Simulation summary

RbSO2F (P21/m) by rev-vdW-DF2 -> mean atomic volume 19 Å^3/atom; vs experiment: volume 19.46 Å³/atom (diffraction)
Sr2CuSi3 (Fmmm) by r²SCAN -> mass per unit volume 3.96 g/cm³, decomposition energy (negative if stable) -78 meV/atom, cohesion energy 4.13 eV/atom, DOS at the Fermi level 0.13 per eV per atom
alpha-BeCl2 (Ibam) by HSE06+D3 -> mean atomic volume 22 Å^3/atom; vs experiment: volume 22.58 Å³/atom (diffraction)
MoSi2-type TaNi2 by r2SCAN, for the best-conducting or the mean polarisation (remark: above a zero of ε1 at 0.96 eV that is too damped to count) -> lowest plasmon energy (best-conducting or mean polarization) 16.97 eV
Bi4In2Se9 (P-3c1) by r2SCAN+rVV10 -> LTC in the direction of easiest heat flow at 300 K from the phonon Boltzmann equation at the r2SCAN level 0.88 W/m·K
Hf3GeO8 (I-42m) by HSE06 -> calculated min. direct gap 6.59 eV, calculated band gap including spin-orbit coupling 6.39 eV
La3MgN (Pm-3m) by anisotropic Eliashberg theory in r2SCAN -> anisotropic Eliashberg Tc (r2SCAN, with any spin-orbit correction) 1.9 K
Sc3CuGa3 (C2/m) by r²SCAN -> lowest principal value of ρe-ph at 300 K from the r2SCAN functional 44.00 μΩ-cm
Li2Ni12P7 (P-6) by r2SCAN+rVV10 -> magnetic moment 0.0 μB/atom
Ti3In2 (P4/m) by r²SCAN -> spin polarization of the current (negative for minority spin) 0.00 %, minimum plasma frequency over all directions 1.49 eV, ħω_p (largest principal component) 1.67 eV, bulk resistivity times mean free path, ρ0λ 42.7 10⁻¹⁶ Ω m², resistivity–mean free path product along the most favorable axis 31.7 10⁻¹⁶ Ω m², worst-axis ρλ product 51.7 10⁻¹⁶ Ω m²
Ba3CdO4 (R-3c) by r²SCAN -> magnetic moment 0.0 μB/atom
SrCd2O3 (Cmcm), (001) facet by r²SCAN -> specific surface energy 0.5 J m-2